With HSE06, we obtain for the (110) InSnBi surface (F-43m) (12.9 Å slab) a computed band gap of 0.00 eV.
With HISS, we obtain for a (010) film of Fe2P2O7 (about 12 Å thick, with Sn for the outermost Fe) a computed band gap of 4.84 eV.
As measured, bulk YCuOSe (P4/nmm) has an optical gap of 2.58 eV (polycrystal, bulk). With HISS, we obtain for the (100) YCuOSe surface (P4/nmm) (9.6 Å slab) a computed band gap of 1.98 eV.
Calculations on the (110) Sc$_5$CoAg$_4$ surface (P4/mmm) (4.6 Å slab) with LDA yield a computed band gap of 0.00 eV.
When bulk CdI2 (phase not stated) is measured, the band gap is 3.48 eV. With HSEsol, we obtain for an ultrathin sheet of 12H-cadmium(II) iodide (P-3m1) (3-layer-thick film) a computed band gap of 3.23 eV.
Calculations on the (100) surface of Sc2Cu2Zn3 (C2/m) (12.5 Å film) with HSE06 yield a computed band gap of 0.00 eV.
With r2SCAN, we obtain for a film with its surfaces parallel to the (110) planes of Mg$_3$PdZn (~9 Å thick, indexed on the ordered crystal's axes) a computed band gap of 0.00 eV.
With HSEsol, we obtain for Hf$_2$CSn (R3m) a computed band gap of 0.00 eV.
Calculations on the (11-20) surface of Ti3TaIn2C2 (P3m1) (7.8 Å film) with HSE06 yield a computed band gap of 0.00 eV.
Calculations on the (101) Hf$_3$Si$_2$ surface (P4/mbm) (8.0 Å slab) with HSE06 yield a computed band gap of 0.00 eV.
Calculations on Ti2WCu4Al (P21/m) with PBEsol yield a computed band gap of 0.00 eV.
With vdW-DF-cx, we obtain for Fe$_4$Pt$_3$Pd$_2$ (C2/m) a computed band gap of 0.00 eV.
With HSE06, we obtain for the (110) Sc$_3$PdNi$_2$ surface (P4/mmm) (8.9 Å slab) a computed band gap of 0.00 eV.
Calculations on Zn$_5$In$_2$Te$_6$Se$_2$ (Cm) with PBEsol yield a computed band gap of 0.58 eV.
With PBEsol, we obtain for the (11-20) Al$_5$As$_3$Sb$_2$ surface (R3m) (8.3 Å slab) a computed band gap of 0.81 eV.
Calculations on the (11-20) surface of SnGe3Se3Te (R3m) (8.1 Å film) with HSE06 yield a computed band gap of 1.27 eV.
With r2SCAN, we obtain for Sn$_2$CdHgS$_4$ (P2/m) (remark: doubtful) a computed band gap of 0.00 eV.
Calculations on the (10-10) Pb$_2$CdSe$_3$ surface (P-3m1) (14.6 Å slab) with mBEEF yield a computed band gap of 1.22 eV.
Calculations on MnFe$_3$Ni (I4mm) with WC yield a computed band gap of 0.00 eV.
With HSE06, we obtain for CsK2Li3Se3O12 (Imm2) a computed band gap of 5.96 eV.
When bulk GeP (C2/m) is measured, the band gap is 0.9 eV. With rev-vdW-DF2, we obtain for a sheet of GeP (P-3m1) (1 layer) a computed band gap of 1.28 eV.
With HISS, we obtain for the (100) MoRu$_4$Al$_3$ surface (I4/mmm) (8.5 Å slab) a computed band gap of 0.00 eV.
With HSE06, we obtain for monoclinic ScOF (P21/c) a computed band gap of 6.38 eV.
Calculations on the (010) YWO$_4$ surface (C2/c) (5.5 Å slab) with SG4 (remark: doubtful: the cell's symmetry or starting geometry may have kept it from a lower structure) yield a computed band gap of 0.00 eV.